SCAN gives chalcopyrite cadmium silicon diarsenide [I-42d] a volume of 23.7 Å³ per atom. r²SCAN gives Al [P-3m1] (no spin) a volume of 18.9 Å³ per atom. Experiment gives Al (Fm-3m) a volume of 16.41 Å³/atom (diffraction). r²SCAN predicts that HfTi2TaNbC4N [Cm] has a volume of 10.9 Å³ per atom. r²SCAN gives cubic HfTiIr6 [Fm-3m] a volume of 14.8 Å³ per atom. r²SCAN gives monoclinic NiPd2Te2 [C2] a volume of 20.2 Å³ per atom. r²SCAN gives Y(BF4)3 [Fm-3c] a volume of 14.2 Å³ per atom. DFT-LDA gives rhombohedral Sc2Ti2N3 [R-3m] a volume of 11.3 Å³ per atom. r2SCAN+rVV10 predicts that triclinic Ti2W8Se13S16 [P-1] has a volume of 21.9 Å³ per atom. r²SCAN gives rhombohedral Cs4Rb8Cu12SbO4(AsO4)7 [R3m] a volume of 18.3 Å³ per atom. r²SCAN gives hexagonal KIrO2 [P6_3/mmc] a volume of 12.9 Å³ per atom. r2SCAN+rVV10 gives orthorhombic Ta10S21 [Pmma] a volume of 19.7 Å³ per atom. r²SCAN predicts that tetragonal GaTi8N4 [I4/m] has a volume of 12.5 Å³ per atom. r²SCAN gives Mg4Ir6PtAs6 [Im-3m] a volume of 16.0 Å³ per atom. r2SCAN+U predicts that monoclinic MnSi2(P2O7)3 [P2_1/c] has a volume of 10.9 Å³ per atom. GGA-PBEsol gives tetragonal Ta10NbPd [P4/mmm] a volume of 17.3 Å³ per atom. r²SCAN gives monoclinic Si3O4 [C2] a volume of 13.5 Å³ per atom. r2SCAN+rVV10 gives orthorhombic CsPt2Te3 [Pmmn] a volume of 31.2 Å³ per atom. r²SCAN gives tetragonal Be2SnSiAs4 [I-4] a volume of 20.6 Å³ per atom. r²SCAN predicts that orthorhombic molybdenum monocarbide (MoC) [Fmmm] (non-spin-polarized) has a volume of 10.8 Å³ per atom. r2SCAN+rVV10 predicts that Rb2Nb40Sb11Se4I2 [Imm2] has a volume of 21.0 Å³ per atom. rev-vdW-DF2 predicts that rhombohedral magnesium hexafluorostannate (MgSnF6) [R-3] has a volume of 13.5 Å³ per atom. r²SCAN predicts that rhombohedral Ti4C3Se [R-3m] has a volume of 11.8 Å³ per atom. r²SCAN predicts that tetragonal Fe2Co2BAs2 [I4/m] has a volume of 11.9 Å³ per atom. HSE predicts that triclinic Ba3Ga4O9 [P-1] has a volume of 16.8 Å³ per atom.